When zinc-blende cadmium sulfide is calculated with rev-vdW-DF2 (remark: without LO-TO splitting), the highest Γ-point phonon frequency is 227 cm-1. In the lab, CdS (F-43m) shows a highest zone-centre phonon of 246 cm⁻¹ (film, 4.1 nm, 100 K, in situ resonant Raman).

We ran MEAM (force field) on Ni₂Pt₇ (P3̄1m) (at 5 GPa) (remark: without LO-TO splitting) and found that its highest Γ-point phonon frequency is 212 cm-1.

We ran vdW-DF-C09 on Li2TlAlSe4 (I-4) (remark: without LO-TO splitting) and found that its highest Γ-point phonon frequency is 406 cm-1.

We ran HISS on Cs2Na2HfTe4 (C222) (remark: without LO-TO splitting) and found that its highest Γ-point phonon frequency is 218 cm-1.